According to r2SCAN, Pb6SeS2Te3 (Cm) has a theoretical band gap of 0.9 eV.
At the LAK level, Mg₂SnO₄ (No. 55) shows a theoretical band gap of 3.9 eV.
At the PBEsol level, the (110) surface plane of half-Heusler TaFeSb (No. 216) (6.3 Å thick film) (remark: doubtful) shows a theoretical band gap of 0.0 eV. Experimentally, bulk TaFeSb (F-43m) has a band gap of 0.53 eV (room-temperature FTIR reflectance).
According to r²SCANh, ordered Sc₀.₂₅Al₀.₇₅N (No. 215) has a theoretical band gap of 4.5 eV.
At the LDA level, a thin film exposing the (0001) face of Ni (thickness ≈ 8 Å) shows a theoretical band gap of 0.0 eV.
At the PBEsol level, the (010) surface plane of ordered Ga₀.₂₅Al₀.₇₅As₀.₇₅Sb₀.₂₅ (No. 8) (10.2 Å thick film) shows a theoretical band gap of 0.6 eV.
According to HSE06@PBE, the (010) surface plane of alumotantite (AlTaO₄) (16.9 Å thick film) has a theoretical band gap of 5.2 eV.
According to PBEsol, the (001) surface plane of NbIrSi (No. 62) (3.6 Å thick film) has a theoretical band gap of 0.0 eV.
At the HSE06@PBE level, Mg₅ZnO₆ (No. 12) shows a theoretical band gap of 5.3 eV.
At the HSE06@PBE level, a 2D slab of beta-GaS (No. 194) (thickness of 3 layers) shows a theoretical band gap of 2.5 eV. Measurements on GaS (2H hexagonal, P63/mmc) find a band gap of 2.7 eV (few layers, 5 layers, spectroscopic imaging ellipsometry).
At the LDA level, Ba₄SnPb₃S₈ (No. 1) shows a theoretical band gap of 1.0 eV.
According to HSE06, the (010) surface plane of YSc₂AlN₄ (No. 8) (4.7 Å thick film) (remark: doubtful: the step to a band edge, which was taken from another method's bands, may not hold here) has a theoretical band gap of 0.3 eV.
According to rev-vdW-DF2, a 2D slab of PdSeO₃ (No. 11) (thickness of 2 layers) has a theoretical band gap of 1.0 eV. Experimentally, PdSeO3 (P21/m) has an optical gap of 2.71 eV (nanostructure, 2 layers, UV-vis absorption).
According to HSE06@PBE, SnPtS₂Se₂ (No. 12) has a theoretical band gap of 0.8 eV.
According to PBE, the (100) surface of HfTiO4 (P-421m) (7.0 Å film) has a theoretical band gap of 2.7 eV. When HfTiO4 (orthorhombic, Pbcn) is measured, the optical gap is 3.42 eV (film, annealed, indirect allowed transition, XPS Hf:Ti 0.38:0.62, optical absorption).
At the HSE06 level, cubic ZnIn₂S₄ (No. 227) shows a theoretical band gap of 2.2 eV. In the lab, it shows a band gap of 2.4 eV (spinel, 80 K, photoluminescence and resonant Raman).
According to BLYP, the (100) surface plane of CoNiAl₂ (No. 51) (6.1 Å thick film) has a theoretical band gap of 0.0 eV.
According to PBE0@PBE, the (111) surface plane of Mg₃P₂ (No. 224) (3.5 Å thick film) has a theoretical band gap of 2.8 eV. Experiment gives bulk Mg3P2 (Ia-3) a band gap of 1.6 eV (approximate value).
At the RPBE level, the (110) surface plane of CaAl₂C₂ (No. 10) (7.5 Å thick film) shows a theoretical band gap of 0.0 eV.
At the PBEsol level, the (100) surface plane of TeSe₅ (No. 5) (5.3 Å thick film) shows a theoretical band gap of 0.4 eV.
According to r2SCAN, a 2D slab of ordered AlSe₀.₅S₀.₅ has a theoretical band gap of 2.4 eV.
At the rev-vdW-DF2 level, the (100) surface plane of NbAs (No. 109) (5.2 Å thick film) shows a theoretical band gap of 0.0 eV. Measurements on bulk NbAs (I41md) find a band gap of 0 eV (metallic, no gap).
At the PBEsol level, ordered Ge₀.₅Si₀.₅O₂ (No. 65) shows a theoretical band gap of 2.9 eV.
According to HSE06+D3(BJ), the (112̄0) surface plane of InAlS₃ (No. 161) (12.7 Å thick film) has a theoretical band gap of 2.5 eV.